| formula | symmetry | case | theory | remark | result | measured |
|---|---|---|---|---|---|---|
| ordered Ga₀.₄Al₀.₆Sb | No. 5 | - | r²SCAN | - | cell volume per atom 29.2 Å³ per atom | - |
| ordered In₀.₄Ga₀.₄Al₀.₂P | No. 160 | - | PBE+D3(BJ) | - | hole effective mass mh* harmonically averaged over directions 0.213 mₑ | - |
| ordered Ba₀.₅Sr₀.₅Si₂ | No. 10 | - | PBEsol | - | length of lattice vector a 5.129 Å; unit-cell parameter b 4.008 Å; c-axis length 6.946 Å; mass density 3.923 g/cm³; average nearest-neighbor distance 2.662 Å; angle β between the conventional lattice vectors a and c 90.21 ° | - |
| PbTiO₃ | No. 140 | - | PBE | - | theoretical smallest valence-to-conduction band gap at the same k-point 1.593 eV | - |
| Zn2PI | R3m | - | revPBE | doubtful: it includes the strain energy of another functional's geometry | ΔEf -0.32 eV atom⁻¹ | - |
| wurtzite InAs | - | under an applied pressure of 2 GPa | r²SCAN | - | cell volume per atom 27.6 Å³ per atom | InAs (F-43m) at ambient pressure: volume = 27.79 Å³/atom (diffraction) |
| ζ-Mn2N | Pbcn | +2.4% uniaxial strain along [001] | PBE | - | cell volume per atom 9.9 Å³ per atom | - |
| TaNbVN₃ | No. 156 | - | LDA | - | N(E) within ~0.4 eV of EF 0.149 states/eV per atom | - |